First-principles data

Ba2SiVS6 [P-3m1] was studied in PBEsol, where its computed band gap equals 0.00 eV.
Cd2As2O7 [C2/m] (same cell size and shape as Zn2As2O7) was studied in PBEsol, where its electron effective mass equals 0.31 m_e.
BaSrHf2O6 [P42/mcm] was studied in MACE-MPA-0 (machine-learned potential), where its formation energy equals -3.53 eV/atom.
Within PBE, Zr5Fe4As4 [R3m] is found to have a magnetic moment of 0.00 μB/atom.
Within r2SCAN+D3(BJ), SbGaNAs [R3m] is found to have a density of states within about 0.2 eV of the Fermi level of 0.413 states/eV per atom and a mean Fermi velocity of 5.637 10⁵ m/s.
Ga2O3 [Pna21] (same cell size and shape as Al2O3) was studied in r2SCAN+SOC, where its electron effective mass equals 0.31 m_e. Measurements on unstrained Ga2O3 (beta, monoclinic, C2/m) find an electron mass of 0.28 m_e.
Within PBE, AgInPCl [P3m1] (remark: without LO-TO splitting) is found to have a highest zone-center phonon of 318 cm-1.
ZrWN2O2 [Cm] was studied in PBE, where its density equals 7.243 g/cm³, its mean distance to the nearest neighbour equals 1.960 Å, its lattice constant a equals 12.74 Å, its lattice constant b equals 3.777 Å, its lattice constant c equals 6.402 Å and its β of the conventional cell equals 93.73 °.
Within PBE, CdGeN2 [P3m1] (external pressure of 3 GPa) is found to have a computed band gap of 0.00 eV.
antifluorite Mg2C was studied in PBEsol, where its electron effective mass equals 0.26 m_e.
Within PBE+D3(BJ), SrAu2 [P6/mmm] is found to have a formation energy of -0.65 eV/atom.
Within PET-MAD-S 1.6 (machine-learned potential), HfZrW2Mo2 [Imm2] is found to have a volume of 18.2 Å³/atom.
Al2NP [P3m1] was studied in HSE06, where its computed band gap equals 0.21 eV.
rock-salt GeC [Fm-3m] (-3% biaxial strain in the (001) plane) was studied in LAK, where its volume equals 10.0 Å³/atom.
Within MACE-MPA-0 (machine-learned potential), L12 SnNi3 is found to have a shear modulus (Hill average) of 81.26 GPa, a Young's modulus (Hill average) of 210.2 GPa, an elastic constant C11 of 246.2 GPa, an elastic constant C12 of 131.5 GPa, an elastic constant C44 of 102.6 GPa and a Poisson's ratio (Hill average) of 0.294.
A freestanding sheet of Ga2SeTe2 was studied in PBEsol, where its work function equals 5.07 eV.
Cd2OS [P3m1] (under biaxial strain of +3.6% in the (0001) plane, other dimensions fixed) was studied in PBEsol, where its mean distance to the nearest neighbour equals 2.314 Å, its shortest distance from Cd to its first shell of neighbours equals 2.200 Å and its longest distance from Cd to its first shell of neighbours equals 2.568 Å.
Within PBEsol, MgPdTe4 [P21/c] (+1% biaxial strain in the (010) plane) is found to have a computed band gap of 0.00 eV.
CsMgF3 [Pm-3m] was studied in PBEsol, where its formation energy equals -3.20 eV/atom.
Ba3CaBr8 [Pm-3m] was studied in PBE, where its density equals 4.078 g/cm³, its mean distance to the nearest neighbour equals 3.228 Å, its lattice constant a equals 7.631 Å and its mean distance from the Br site to its 10 nearest neighbours equals 3.612 Å.
Ti2TaCu3 [P3m1] (external pressure of 15 GPa) was studied in PET-MAD-S 1.6 (machine-learned potential), where its volume equals 13.3 Å³/atom.
Fe6GeSi [P4/mmm] was studied in PBE, where its density of states within about 0.2 eV of the Fermi level equals 0.726 states/eV per atom, its spin polarisation near the Fermi level equals -61.17 % and its largest spin moment on one atom equals 2.156 μB.
TaSbO5 [I4mm] (external pressure of 10 GPa) was studied in PBE, where its lattice constant a equals 5.282 Å, its lattice constant c equals 8.697 Å, its density equals 5.237 g/cm³, its mean distance to the nearest neighbour equals 1.865 Å, its shortest distance from Ta to its first shell of neighbours equals 1.815 Å and its longest distance from Ta to its first shell of neighbours equals 1.908 Å.
α-Zr [P63/mmc] was studied in PW91+SOC (remark: doubtful), where its mean Fermi velocity equals 2.882 10⁵ m/s.